First-principles data

HSE06 predicts that PbInScI$_{6}$ (P312, #149) has a calculated smallest direct gap of 2.742 eV and a hole effective mass (harmonic mean over directions) of 1.207 m_e. PBEsol+D3(BJ) predicts that TlLiKP (R3m, #160) has a calculated band gap E$_{g}$ of 0.68 eV. PET-OMAD-S (machine-learned potential) gives SnY$_{4}$Mg$_{3}$ (R$\bar{3}$m, #166) (uniaxial [11$\bar{2}$0] strain of -0.8%) a volume of 25.9 Å³/atom. HSEsol gives Mo$_{9}$Nb$_{2}$Ti (Immm, #71) a volume of 15.4 Å³/atom. r2SCAN gives triclinic WCuO$_{4}$ a largest local spin magnetic moment μ$_{spin}$ of 0.685 Bohr magnetons. In the lab, it shows an ordered moment of 0.67 μB (for Cu). r2SCAN predicts that Sn$_{5}$CdFe (Ama2, #40) has an electronic DOS in a window of about ±0.4 eV centered on the Fermi energy of 0.525 states/eV per atom. PET-MAD-S 1.6 (machine-learned potential) predicts that SnInAg$_{4}$Sb$_{2}$ (P$\bar{4}$m2, #115) (remark: without LO-TO splitting) has an ω$_{max}$(Γ) of 133 cm-1. rVV10 predicts that C$_{34}$H$_{26}$ (P$\bar{1}$, #2) (under 1 GPa) has a lowest zone-centre optic mode frequency (negative when imaginary) of 64.32 cm-1. r2SCAN predicts that InRbS$_{2}$ (R$\bar{3}$m, #166) has a calculated smallest direct gap of 2.556 eV. optB88-vdW gives PbMnSb$_{2}$O$_{8}$ (Cmmm, #65) (at the lattice parameters of MnSnSb$_{2}$O$_{8}$) an electronic DOS in a window of about ±0.4 eV centered on the Fermi energy of 0.213 states/eV per atom, a spin polarisation in the vicinity of the Fermi level of 48.49 % and a largest local spin magnetic moment μ$_{spin}$ of 4.049 Bohr magnetons. LDA gives UAsSe (P4/nmm, #129) an electronic DOS in a window of about ±0.2 eV centered on the Fermi energy of 2.057 states/eV per atom, a spin polarisation in the vicinity of the Fermi level of 82.30 % and a largest local spin magnetic moment μ$_{spin}$ of 2.036 Bohr magnetons. Experiment gives it an ordered moment of 1.36 μB (for U, neutron diffraction). HSE06 gives K$_{2}$CaI$_{4}$ (C2/m, #12) (remark: doubtful) an electron effective mass m* of 0.64 m_e. r2SCAN predicts that Sr4PdAu3 (Pmm2) (+0.75% uniaxial strain along [001]) has a cell length a of 4.309 Å, a b-axis length of 4.656 Å, a c-axis lattice parameter of 11.61 Å, a density of 7.471 g cm⁻³, an average nearest-neighbour interatomic distance of 3.075 Å and a minimum first-shell coordination distance d$_{min}$ of Au of 2.875 Å. SevenNet-l3i5 (machine-learned potential) predicts that LaNaK$_{2}$F$_{6}$ (I4/m, #87) (-0.75% (001) biaxial strain) has an elastic strain energy of 0.330 meV atom⁻¹ and a mean biaxial stress (tension positive) of -0.376 GPa. HSE06 gives hcp Fe (P6$_{3}$/mmc, #194) ([11$\bar{2}$0], [1$\bar{1}$00] shear strain component = +1.2%) a calculated band gap E$_{g}$ of 0.00 eV. Experiment gives unstrained Fe (phase not stated) a band gap of 0 eV (a metal, no gap). MACE-MPA-0 (machine-learned potential) gives Ni$_{7}$Pt$_{5}$ (P2, #3) an E$_{form}$ of -0.06 eV per atom.